DFT results

Formula & Symmetry & Case & Theory & Remark & Result & experimental value \\
\hline
niobium molybdenum oxide NbMoO$_{5}$ & Amm2 & - & HSEsol & - & net magnetic moment 0.10 μB/atom & - \\
Sr2RuSnO6 & P4/mmm & - & SCAN & not the ground state & density of states within about 0.2 eV of the Fermi level 0.195 states/eV per atom; spin polarisation near the Fermi level -93.63 %; largest spin moment on one atom 1.413 μB & - \\
ordered Hf$_{0.5}$Zr$_{0.5}$C & Fd$\bar{3}$m & - & r²SCAN & - & density of states within about 0.4 eV of the Fermi level 0.133 states/eV per atom & - \\
strontium hafnium titanium oxide Sr$_{2}$HfTiO$_{6}$ & Amm2 & -2% isotropic strain within the (001) plane & revPBE & doubtful & hole mass (harmonic mean over directions) 1.528 m_e & - \\
indium gallium aluminum oxide InGa$_{2}$AlO$_{6}$ & R3 & ordering with R3 symmetry, 23% of pairs unlike & GGA-PBE & doubtful: it includes the strain energy of another functional's geometry & formation energy -1.99 eV/atom & - \\
TiMnSi2 & P21 & - & r²SCAN & doubtful: it includes the strain energy of another functional's geometry & formation energy -0.33 eV/atom & - \\
hafnium zirconium vanadium nitride HfZrVN$_{3}$ & P3m1 & [11$\bar{2}$0]–[0001] shear strain: +6.75% & GGA-PBE & doubtful & density of states within about 0.2 eV of the Fermi level 0.526 states/eV per atom; energy relative to the unstrained cell 28.34 meV/atom; shear stress 12.27 GPa & - \\
ordered Ta$_{0.5}$Nb$_{0.5}$P & Imm2 & +2% isotropic strain within the (100) plane & GGA-PBEsol & - & energy relative to the unstrained cell 12.49 meV/atom; mean in-plane stress, positive in tension 6.278 GPa & - \\
Sr2ZrTiO6 & P4/mmm & - & rigid-ion Morse (force field) & - & volume 13.3 Å³/atom & - \\
Cu2InGaO4 & P-3m1 & -1.2% biaxial strain in the (0001) plane & GGA-PBE & - & volume 12.6 Å³/atom & - \\
AlGa3P4 & P-43m & - & PET-OMAD-S (machine-learned potential) & - & volume 20.2 Å³/atom & - \\
CoCuAl$_{2}$ intermetallic & Cmme & +3% biaxial strain in (001), no Poisson relaxation & GGA-PBE & doubtful & energy relative to the unstrained cell 22.80 meV/atom; mean in-plane stress, positive in tension 9.696 GPa & - \\
W5Ge3Si7 & Fmm2 & +2.25% biaxial strain in the (001) plane & GGA-PBE & - & volume 14.7 Å³/atom & - \\
Pb2HfTiO6 & Fm-3m & - & GGA-PBEsol & doubtful & mean electron effective mass 0.76 m_e & - \\
lead zirconium titanium oxide Pb$_{3}$ZrTi$_{2}$O$_{9}$ & Cmmm & - & GGA-PBE & doubtful & hole mass (harmonic mean over directions) 0.494 m_e & - \\
Li2ScTaIr4 & R-3m & - & MACE-MPA-0 (machine-learned potential) & - & shear modulus (Hill average) 79.15 GPa; Young's modulus (Hill average) 206.9 GPa; elastic constant C11 300.0 GPa; elastic constant C12 131.7 GPa; elastic constant C13 109.4 GPa; elastic constant C33 308.6 GPa & - \\
GeSiO4 & P21 & +2% uniaxial strain along [100] & GGA-PBE & - & mean electron effective mass 0.59 m_e & - \\
CdZn3Te4 & Amm2 & +2.4% uniaxial strain along [001] & GGA-PBE & - & volume 31.1 Å³/atom & - \\
ZrSn3Te8 & P-3m1 & - & rVV10 & - & formation energy -0.27 eV/atom & - \\
BiSbSeTe$_{2}$ & R3m & - & PBE+D3(BJ) & - & elastic constant C44 31.71 GPa & - \\
Sr2HfZrO6 & P4/mbm & -1.2% biaxial strain in the (001) plane & GGA-PBE & - & mean electron effective mass 0.70 m_e & - \\
cobalt copper oxide Co$_{11}$CuO$_{16}$ & P2/m & - & PBE+U & - & lattice constant a 5.785 Å; lattice constant b 5.761 Å; lattice constant c 8.161 Å; β of the conventional cell 90.40 ° & - \\
AsBrCd$_{2}$ & P-6m2 & - & GGA-PBE & - & density of states within about 0.2 eV of the Fermi level 0.239 states/eV per atom; mean Fermi velocity 4.197 10⁵ m/s & - \\
Sb$_{2}$SeTe$_{2}$ & - & two-dimensional structure & GGA-PBE & - & mean electron effective mass 0.10 m_e & - \\
Heusler Ni2MnSn & Fm-3m & -1.5% biaxial strain in the (111) plane & GGA-PBEsol & - & volume 13.0 Å³/atom & unstrained Ni2MnSn (Fm-3m): volume = 13.91 Å³/atom (diffraction) \\
tantalum vanadium oxide TaVO$_{5}$ & P2$_{1}$/m & [100]–[010] shear strain: +2.4% & optB88-vdW & doubtful: the cell may not be fully relaxed & mean electron effective mass 1.64 m_e & - \\
ordered Sn$_{0.4}$Si$_{0.6}$ & Imm2 & -1% isotropic strain within the (100) plane & GGA-PBEsol & - & lattice constant a 4.146 Å; lattice constant b 20.57 Å; lattice constant c 5.841 Å; density 4.289 g/cm³; mean distance to the nearest neighbour 2.443 Å; shortest distance from Si to its first shell of neighbours 2.331 Å & - \\
Cd3SeTe2 & Imm2 & - & PET-OMat-S (machine-learned potential) & - & bulk modulus 37 GPa & - \\
sodium lithium cobalt oxide Na$_{2}$LiCo$_{3}$O$_{6}$ & C2/m & +3% isotropic strain within the (001) plane & PET-OMat-S (machine-learned potential) & - & volume 9.5 Å³/atom & - \\
hafnium zirconium nitride Hf$_{5}$ZrN$_{6}$ & P$\bar{6}$m2 & pressurized to 4 GPa & AM05 & - & density of states within about 0.4 eV of the Fermi level 0.238 states/eV per atom & - \\
caesium aluminate (CsAlO$_{2}$) & Fd$\bar{3}$m & - & GGA-PBE & - & theoretical band gap 4.22 eV & - \\
WSeTe & P-6m2 & +1% biaxial strain in the (0001) plane & rev-vdW-DF2 & - & theoretical smallest direct gap 0.532 eV & - \\